Cs3Cl2Br (#164) was studied in DFT-PBE, where its volume per atom equals 39.0 Å3/atom.
Within PET-OMat-S (machine-learned potential), CaTe (F-43m) is found to have a volume per atom of 45.0 Å3/atom. In the lab, CaTe (Fm-3m) shows a volume of 31.93 Å³/atom (diffraction).
BeCdSSe (#160) was studied in PET-MAD-S 1.6+D3(BJ) (machine-learned potential), where its volume per atom equals 20.7 Å3/atom.
Within DFT-PBE, wurtzite InN (P63mc) is found to have a volume per atom of 16.0 Å3/atom. As measured, it has a volume of 15.39 Å³/atom (diffraction).
Within PET-OMat-S (machine-learned potential), Li2TaAsO6 (R3) is found to have a volume per atom of 9.8 Å3/atom.
Within SevenNet-l3i5 (machine-learned potential), TiZrO4 (#115) is found to have a volume per atom of 10.9 Å3/atom.
Within DFT-r2SCAN, Zn2InSc3O8 (#166) is found to have a volume per atom of 12.2 Å3/atom.
Within vdW-DF-C09, In3GaAs3Sb (#6) is found to have a volume per atom of 29.0 Å3/atom.
Hg3Zn3TeS2Se3 (#157) was studied in PET-OMat-S (machine-learned potential), where its volume per atom equals 26.7 Å3/atom.
Within PET-OMAD-S+D3(BJ) (machine-learned potential), MgScSe2I (#119) (under an applied pressure of 4.5 GPa) is found to have a volume per atom of 25.4 Å3/atom.
Within DFT-r2SCAN, Zr2Al3C4 (#194) is found to have a volume per atom of 12.0 Å3/atom.
HfGeSi4N8 (#6) (under biaxial strain of -1.2% in the (001) plane) was studied in SevenNet-l3i5 (machine-learned potential), where its volume per atom equals 11.8 Å3/atom.